{"compound": "V2MoSe2Te4", "space_group": "P3m1", "method": "r²SCAN+rVV10", "largest on-site spin moment [μ_B]": 1.159}
{"compound": "BiMn2Na3O6", "space_group": "No. 12", "method": "GGA-PBEsol", "largest on-site spin moment [μ_B]": 3.467}
{"compound": "Fe2Sr2NaN3", "space_group": "No. 15", "system": "-1.5% axial strain in the [100] direction", "method": "r²SCAN", "largest on-site spin moment [μ_B]": 2.717, "energy relative to the unstrained structure [meV per atom]": 0.656, "uniaxial stress σ (positive in tension) [GPa]": -0.819}
{"compound": "CaCoCu4O6", "space_group": "Pmm2", "method": "HSE", "remark": "doubtful", "largest on-site spin moment [μ_B]": 2.663}
{"compound": "MnSr2CdO5", "space_group": "No. 71", "method": "vdW-DF2", "remark": "not the ground state", "largest on-site spin moment [μ_B]": 2.596}
{"compound": "TaMnRhPt", "space_group": "Pmmm", "system": "spins up-up-down", "method": "r²SCAN", "largest on-site spin moment [μ_B]": 3.450}
{"compound": "RuLaBa2O6", "space_group": "No. 148", "lab value": "RuLaBa2O6 (P-1): ordered moment = 1.96 μB (powder, for Ru, neutron diffraction)", "method": "mBJ", "largest on-site spin moment [μ_B]": 2.115}
{"compound": "Mn2PbF6", "space_group": "No. 162", "system": "ferromagnetic order", "method": "GGA-PBEsol", "largest on-site spin moment [μ_B]": 4.540}
{"compound": "EuI2", "space_group": "No. 62", "method": "PBEsol+SOC", "largest on-site spin moment [μ_B]": 6.655, "maximum absolute local orbital moment [μ_B]": 0.037}
{"compound": "Ca2MnS3", "space_group": "P-3m1", "system": "on the lattice of Ca2MgS3", "method": "r²SCAN+SOC", "largest on-site spin moment [μ_B]": 4.456, "maximum absolute local orbital moment [μ_B]": 0.001}
{"compound": "wolframite-type MoMnO4", "space_group": "No. 13", "system": "biaxially strained by -0.75% in the (001) plane", "method": "LC-ωPBE", "largest on-site spin moment [μ_B]": 4.535}
{"compound": "Co4Ir3Ru", "space_group": "No. 12", "system": "120° spiral spin structure", "method": "DFT-LDA", "largest on-site spin moment [μ_B]": 0.014}
{"compound": "NiZrO3", "space_group": "R-3", "method": "vdW-DF-cx", "largest on-site spin moment [μ_B]": 1.522}
{"compound": "NiOF3", "space_group": "No. 12", "method": "LDA+U", "largest on-site spin moment [μ_B]": 2.032}
{"compound": "Mn3Se4", "space_group": "No. 176", "system": "ferromagnetic order", "method": "HSE", "largest on-site spin moment [μ_B]": 4.343}
{"compound": "Ni2ZrSnO6", "space_group": "R3", "system": "spins ferromagnetic", "method": "LDA+U", "largest on-site spin moment [μ_B]": 1.686}
{"compound": "MnHf6AsP", "space_group": "No. 174", "system": "AFM stacking of FM (10-10) layers", "method": "GGA-PBEsol", "remark": "doubtful", "largest on-site spin moment [μ_B]": 0.695, "total energy relative to the ferromagnetically initialized calculation [meV per Mn atom]": 12.79}
{"compound": "MnSrCl4", "space_group": "No. 10", "system": "parallel spin alignment", "method": "WC", "largest on-site spin moment [μ_B]": 4.383}
{"compound": "Cr2SmSi2", "space_group": "No. 139", "method": "HSE", "largest on-site spin moment [μ_B]": 4.962}
{"compound": "NbNiO3", "space_group": "No. 167", "method": "HSE", "largest on-site spin moment [μ_B]": 1.468}
{"compound": "In3WMo2O12", "space_group": "No. 12", "method": "r²SCAN", "largest on-site spin moment [μ_B]": 0.872}
{"compound": "PdMnP", "space_group": "No. 59", "system": "parallel spin alignment", "method": "MS-PBEl", "largest on-site spin moment [μ_B]": 2.032}
{"compound": "NpBr4", "space_group": "No. 141", "method": "PBEsol+U", "largest on-site spin moment [μ_B]": 3.258}
{"compound": "TaCrSr2O6", "space_group": "No. 127", "system": "ferromagnetic order", "method": "HSE", "largest on-site spin moment [μ_B]": 2.783}